[PBEsol] Cd4SnSiO8 (F-43m): V/N = 13 Å^3/atom
[MACE-MPA-0 (machine-learned potential)] LaCuOSe (P4/nmm), (100) surface, 4.0 Å film: surface energy γ = 0.6 J/m^2
[PET-MAD-S 1.6 (machine-learned potential)] Sc2AgNaSe4 (P4/mmm): elastic stiffness constant C44 = 38.59 GPa, maximum phonon frequency at Γ (simulation cell) = 288.6 cm^-1, Hill-averaged Poisson ratio = 0.267, polycrystalline longitudinal sound velocity = 5.222 km s⁻¹, isotropic aggregate VS = 2.943 km s⁻¹, elastic-constant Debye temperature TD = 350.4 K
[LDA] Mo2S3Se (Pm), two-dimensional (2D) nanosheet, 2 layers (remark: doubtful): electron affinity = 5.0 eV
[rSCAN] Co2NiSiGe (P3m1): electronic density of states near the Fermi level (within about 0.2 eV) = 0.731 states/eV per atom
[PBE+D3(BJ)] PtTe (R-3m), two-dimensional (2D) nanosheet, 2 layers: WF = 4.6 eV
[PBE] TiO2(B) (remark: doubtful: it includes the strain energy of another functional's geometry): ΔEf = -3.0 eV/atom [measured: TiO2 (P42/mnm): formation enthalpy -943.9 kJ/mol (298 K, CODATA review of thermochemical data)]
[r2SCAN] NbTaS4, two-dimensional (2D) nanosheet: WF = 6.1 eV
[MACE-MPA-0 (machine-learned potential)] Hg2Sr3 (P4/mbm): ΔEf = -0.4 eV/atom
[PBE] Al6As2PSb3 (Pmm2): ΔEf = -0.3 eV/atom
[PBE] CoSbS (P213), (001) surface, 5.8 Å film: average nearest-neighbor distance ⟨dNN⟩ = 2.284 Å, film thickness (nucleus to nucleus) = 4.024 Å, shortest interatomic distance = 2.167 Å
[PBEsol] AlAg (Pm), Zn dopant on an Ag site (site 3 of 4), under +1.5% of biaxial strain in the (001) plane, 12.5% Zn: length of lattice vector a = 5.661 Å, unit-cell edge length b = 2.981 Å, c = 7.803 Å, doped-site bond distance d_avg, averaged over the 12 nearest neighbours = 2.838 Å, volumetric strain based on volume per atom = 0.046 %
[rev-vdW-DF2] VZr2N3 (P-3m1), C dopant on a N site (next to 3 V and 3 Zr), 1 in 12 (remark: doubtful): electronic density of states near the Fermi level (within about 0.4 eV) = 0.441 states/eV per atom
[PBE] ZnCdMgO3 (P3m1), (11-20) surface, 10.0 Å film: ionization potential = 5.6 eV
[PBEsol] Al4YPr (F-43m), Ge dopant on an Al site, 25% Ge: electronic density of states near the Fermi level (within about 0.4 eV) = 1.779 states/eV per atom, DOS spin polarization near EF = 72.88 %, total spin moment ms of the cell = 2.325 μ_B, largest on-site spin moment = 2.096 μ_B
[PBE+rVV10L] Ag2As2S3TeSe2 (Cm): electronic density of states near the Fermi level (within about 0.4 eV) = 0.296 states/eV per atom
[PET-OMat-S (machine-learned potential)] CdPb3S4 (R-3m), (11-20) surface, 10.2 Å film: surface energy γ = 0.3 J/m^2
[PBE] rock-salt HfN (Fm-3m), (110) surface, 9.6 Å film: WF = 3.6 eV [measured: HfN (Fm-3m): work function 3.7 eV]
[PBE+D3(BJ)] BiSb3Se3Te3 (Pm), two-dimensional (2D) nanosheet, 1 layer (remark: doubtful): electron affinity = 4.3 eV
[r2SCAN+SOC] TiHfGe2Si2 (F222), (110) surface, 4.4 Å film: computed VBM–CBM gap = 0.0 eV
[PBEsol] GaScY2N4 (Cm), (010) surface, 6.5 Å film: ionization potential = 3.2 eV
[PBEsol] Zn3Hg2S5 (R3m), (11-20) surface, 7.8 Å film: computed minimum direct band gap = 1.481 eV
[HSE06] lonsdaleite Ge, (0001) surface, 16.7 Å film, hydrogen-capped: ionization potential = 4.6 eV
[r2SCAN] Ti4C3N (R-3m): electronic density of states near the Fermi level (within about 0.4 eV) = 0.199 states/eV per atom
[revTPSS] BiAsSeTe2, sheet (remark: doubtful): electron affinity = 4.9 eV
[PBE] Pd4Y3 (R-3), Au dopant on a Pd site (site 2 of 3), 12.5% Au: electronic density of states near the Fermi level (within about 0.4 eV) = 0.570 states/eV per atom
[PBEsol] ZnPd2Ti (P4/mmm), (110) surface, 9.1 Å film: average nearest-neighbor distance ⟨dNN⟩ = 2.599 Å, film thickness (nucleus to nucleus) = 7.249 Å, shortest interatomic distance = 2.548 Å
[PBE] AlSc3Y2N6 (C2/m): shortest interatomic distance = 2.163 Å
[PBEsol] beta-Sn3N4, (0001) surface, 8.6 Å film: ionization potential = 5.8 eV [measured: Sn3N4 (Fd-3m): ionisation energy 5.9 eV (film)]
[PBEsol] NbHf3TiC5 (Cm), neutral Ti-on-Hf antisite (site 1 of 3), 30-atom cell: average outward displacement of the defect's nearest neighbors = -0.045 Å, largest displacement magnitude among host-lattice atoms = 0.051 Å
[RPBE+D3(BJ)] PbFCl-type PrOCl (P4/nmm): largest on-site spin moment = 2.207 μ_B
[WC] InAu3 (Pmmn), (100) surface, 9.4 Å film (remark: doubtful: it includes the strain energy of another functional's geometry): surface energy γ = 0.8 J/m^2